[HSE06 hybrid DFT] ReGe in P2₁3, No. 198: theoretical band-gap energy = 0.00 eV
[WC] RhHf in Cmcm, No. 63 (remark: doubtful: it includes the strain energy of another functional's geometry): heat of formation = -0.85 eV per atom [observed: RhHf (phase not stated): formation enthalpy = -191.6 kJ/mol (calorimeter at 1400 K, high-temperature mixing calorimetry)]
[r2SCAN+rVV10] NiPt₂CoSi₂ in R3m, No. 160: average volume per atom = 13.5 A^3/atom
[r2SCAN meta-GGA] Al₃GaP₂NAs in Pm, No. 6: average volume per atom = 18.1 A^3/atom
[PET-OMat-S (machine-learned potential)] Al₃NPAs in Imm2, No. 44, -0.5% uniaxial strain along [010]: E_strained − E_unstrained = 0.210 meV atom⁻¹, axial stress under uniaxial loading (tensile positive) = -0.766 GPa
[HISS] LiScSe₂ in R3m, No. 160: theoretical band-gap energy = 2.65 eV
[evGW@r2SCAN] SnMnNa₂Se₄ in I4̄, No. 82: theoretical band-gap energy = 2.76 eV
[r2SCAN meta-GGA] Ga₂NP in R3m, No. 160, +3% biaxial strain in the (0001) plane: ε_⊥ (normal to the (0001) plane) = -1.282 %
[MACE-MPA-0 (machine-learned potential)] MnNb₂ in I4/mcm, No. 140: average volume per atom = 16.3 A^3/atom
[r2SCAN+SOC] La4Pt4SbP3 in Imm2, on the lattice of La4Pt4SbAs3: DOS within ~0.4 eV of E_F = 0.329 states/eV per atom
[HISS] InCu₂Ni in P4/mmm, No. 123: theoretical band-gap energy = 0.00 eV
[DFT (PBEsol)] Pd₂K₄S₃O₃ in Cm, No. 8 (remark: doubtful): CBM effective mass = 1.56 m_e
[WC] AuCs₅SOSe in P4mm, No. 99 (remark: doubtful: it includes the strain energy of another functional's geometry): heat of formation = -0.99 eV per atom
[HSE06 hybrid DFT] TaLi₃O₄ in I4̄2m, No. 121: average volume per atom = 11.4 A^3/atom [observed: TaLi3O4 (C2/c): volume = 9.43 Å³/atom (293 K, diffraction)]
[PET-OMat-S (machine-learned potential)] Pt₃Mo in Pmmn, No. 59, +0.8% biaxial strain in the (100) plane: lowest q = 0 optical phonon frequency ν_opt (minus sign if imaginary) = 67.40 1/cm
[mTASK] PdBa₂Se in R3̄m, No. 166 (remark: doubtful): directionally averaged hole effective mass (harmonic mean) = 0.588 m_e